Computed values

Formula & Space group & System & Functional & Remark & Result & expt. \\
\hline
TaNbSe8 & P422 & +1.6% biaxial strain in the (001) plane & PET-OMAD-S (machine-learned potential) & - & V/N 22.6 Å3/atom & - \\
Au$_3$NbSe$_4$ (gold niobium selenide) & P-43m & - & DFT-r2SCAN & doubtful & mean electronic dielectric constant ε$_∞$ 7.851 & - \\
Zn$_3$Ge$_3$P$_4$Cl$_4$ & Imm2 & - & DFT-PBE & doubtful: the gap is so narrow that the bands may be inverted & harmonic average of the effective mass of holes over crystal directions 0.514 m₀ & - \\
Mg$_3$Fe$_2$Ga intermetallic & Fd-3m & - & DFT-PBE & - & magnetization M 0.73 μB per atom & - \\
ScInBi$_2$O$_6$ (scandium indium bismuth oxide) & R3 & +6.75% shear strain between [0001] and [11-20] & GLLB-SC & - & computed minimum direct band gap 5.271 eV & - \\
VNbSi2 & R-3m & - & DFT-PBEsol & - & D(E) averaged from about 0.2 eV below to about 0.2 eV above E$_F$ 0.817 states/eV per atom; avg. Fermi velocity v$_F$ 3.803 10⁵ m/s & - \\
Cd$_2$Hg$_3$ZnTe$_6$ (cadmium mercury zinc telluride) & P3m1 & P3m1 order with 30% unlike pairs & PET-OMAD-S (machine-learned potential) & - & V/N 33.4 Å3/atom & - \\
Ti$_3$SeS$_2$ & Cm & -0.8% uniaxial strain along [100] & DFT-PBEsol & - & lattice parameter a 8.556 Å; lattice parameter b 3.280 Å; lattice parameter c 6.523 Å; ρ 5.301 g cm⁻³; average distance from each atom to its closest neighbor 2.451 Å; distance from sulfur to the closest atom in its first coordination shell 2.425 Å & - \\
Ga2AlN3 & Imm2 & +2% uniaxial strain along [010], other dimensions held & DFT-r2SCAN & without LO-TO splitting & maximum zone-center phonon frequency (no LO-TO splitting) 688 cm⁻¹ & - \\
Fe$_3$NiB$_2$ (iron nickel boride) & Cmcm & - & PET-OMat-S (machine-learned potential) & without LO-TO splitting & maximum zone-center phonon frequency (no LO-TO splitting) 524 cm⁻¹ & - \\
ordered TaW$_{0.5}$Mo$_{0.5}$Si$_4$ & Cmm2 & - & revPBE & - & computed bandgap energy 0.00 eV & - \\
TiNbC (titanium niobium carbide) & P3m1 & -0.5% biaxial strain in the (0001) plane & DFT-PBE & - & out-of-plane strain normal to (0001) 0.251 % & - \\
KScSiO$_4$ & P6$_3$ & on the lattice of KAlSiO4 & DFT-PBEsol & - & harmonic average of the effective mass of holes over crystal directions 2.841 m₀ & - \\
LaYAl$_2$O$_6$ (lanthanum yttrium aluminum oxide) & I-42m & - & DFT-HSE06 & - & computed bandgap energy 5.20 eV & - \\
TiTaNbCo9 & Amm2 & +2% uniaxial strain along [100], other dimensions held & SevenNet-0 (machine-learned potential) & - & E$_{strain}$ 3.466 meV/atom; uniaxial normal stress (compression negative) 4.506 GPa & - \\
ZnHgH3F & Amm2 & - & DFT-r2SCAN & doubtful: it includes the strain energy of another functional's geometry & E$_{form}$ -0.28 eV/atom & - \\
B2 NiAl & Pm-3m & - & DFT (LDA) & - & C$_{44}$ 134.8 GPa; Poisson's ratio (Voigt–Reuss–Hill average) 0.298; speed of sound (longitudinal, polycrystalline) 6.849 km s⁻¹; transverse acoustic velocity v$_T$ in polycrystalline form 3.673 km s⁻¹; Θ$_D$ (elastic) 543.3 K & C44 = 112 GPa (B2, single crystal, 298 K), Poisson's ratio = 0.313 (polycrystal, 295 K) \\
ordered Na$_{0.25}$Rb$_{0.75}$H & C2 & - & DFT-r2SCAN & - & ρ 2.500 g cm⁻³; average distance from each atom to its closest neighbor 2.732 Å; lattice parameter a 8.086 Å; lattice parameter b 16.29 Å; lattice parameter c 6.929 Å; lattice angle β of the conventional cell 124.4 deg & - \\
ordered Sc$_{0.4}$In$_{0.4}$Ga$_{0.2}$N & R3m & - & PET-OMat-S (machine-learned potential) & - & C$_{44}$ 85.89 GPa; Poisson's ratio (Voigt–Reuss–Hill average) 0.277; speed of sound (longitudinal, polycrystalline) 6.875 km s⁻¹; transverse acoustic velocity v$_T$ in polycrystalline form 3.819 km s⁻¹; Θ$_D$ (elastic) 556.5 K & - \\
alpha-B & R-3m & +1.5% uniaxial strain along [1-100] & AM05 & - & computed bandgap energy 1.33 eV & unstrained B (phase not stated): band gap = 1.5 eV (approximate) \\
GaAl$_2$PAs$_2$ & Cm & - & PBE+D3 & - & E$_{form}$ -0.50 eV/atom & - \\
Ba$_2$TiSnO$_6$ (barium titanium tin oxide) & P4/mmm & on the lattice of Pb2TiSnO6 & DFT-PBEsol & - & min. optical phonon freq. at Γ (imag. as negative) -164.4 cm⁻¹; mean electronic dielectric constant ε$_∞$ 5.457 & - \\
Ba3CaCl8 & Pm-3m & - & DFT-PBE & - & total (electronic + ionic) dielectric constant 10.8 & - \\
Ge$_2$SeCTe$_5$ & P3m1 & - & rev-vdW-DF2 & - & computed bandgap energy 0.00 eV & - \\
ordered Cd$_{0.25}$Zn$_{0.75}$S$_{0.5}$Te$_{0.5}$ & Cmm2 & P2 order & PBE0@PBE & - & computed bandgap energy 2.33 eV & - \\
Tb$_2$FeZn$_8$ intermetallic & P4/mmm & - & DFT-PBE & - & V/N 18.7 Å3/atom & - \\
AuSn$_2$ intermetallic & I4/mmm & -3.6% biaxial strain in the (001) plane & DFT-PBE & doubtful: the k-mesh, or the interpolation on it, may be too coarse & D(E) averaged from about 0.2 eV below to about 0.2 eV above E$_F$ 0.359 states/eV per atom; avg. Fermi velocity v$_F$ 9.407 10⁵ m/s & - \\
ordered GaP$_{0.5}$As$_{0.5}$ & P3m1 & - & DFT-PBE & - & V/N 22.4 Å3/atom & - \\
Mo$_8$N$_5$ (molybdenum nitride) & Cmmm & - & DFT-r2SCAN & - & D(E) averaged from about 0.4 eV below to about 0.4 eV above E$_F$ 0.459 states/eV per atom & - \\
RbAgCl2 & P-3m1 & - & PW91 & - & V/N 28.3 Å3/atom & - \\
NaSnN & P63mc & -3% uniaxial strain along [0001] & DFT-PBEsol & - & average strain perpendicular to the loading direction 0.278 % & - \\
Bi$_4$NI & P3m1 & - & LDA (VWN) & - & D(E) averaged from about 0.4 eV below to about 0.4 eV above E$_F$ 0.361 states/eV per atom & - \\